First-principles data

Crystal, Symmetry, System, measured, Method, Remark, Result
BiGaN2, R-3m, -, -, PET-MAD-S 1.6 (machine-learned potential), -, cell volume per atom 12.8 Å^3/atom
Sb2Se2Te, -, isolated sheet, -, DFT (LDA), doubtful, EA 4.94 eV
lacunar spinel GaMo4Se8, -, -, -, HSE03, -, computed VBM–CBM gap 0.00 eV
TiZrSe4, R-3m, at 10 GPa, -, DFT (PBEsol), -, electronic density of states near the Fermi level (within about 0.4 eV) 0.500 states/eV per atom
pyrochlore cadmium pyrotantalate, -, -, -, DFT (PBEsol), doubtful, directionally averaged hole effective mass (harmonic mean) 1.637 m₀
L12 Pd3Sc, Pm-3m, -, -, DFT (PBEsol), -, ΔHf -0.87 eV atom⁻¹
Nb4TiN5, I4/mmm, -, -, DFT (r2SCAN), -, cell volume per atom 10.5 Å^3/atom
R-niobium(V) oxide, -, "under uniaxial strain of +1.5% in the [010] direction, other dimensions fixed", "unstrained Nb2O5 (orthorhombic T-phase, Pbam): band gap = 3.42 eV (powder, UV-vis spectroscopy)", HSE06@PBE, -, computed minimum direct band gap 4.848 eV
zirconium molybdenum vanadium nitride Zr3Mo2VN6, P3m1, -, -, SevenNet-l3i5 (machine-learned potential), -, ΔHf -0.92 eV atom⁻¹
ordered GaTe0.25Se0.5S0.25, R3m, under uniaxial strain of -1.5% in the [11-20] direction, -, PBE+D3(BJ), doubtful: the gap is so narrow that the bands may be inverted, directionally averaged hole effective mass (harmonic mean) 0.248 m₀
Ni8CO, P4/mmm, +1% uniaxial strain along [001], -, PET-OMat-S (machine-learned potential), -, cell volume per atom 11.2 Å^3/atom
bismuth tantalum selenide BiTaSe4, Cm, -, -, DFT (LDA), -, computed VBM–CBM gap 0.00 eV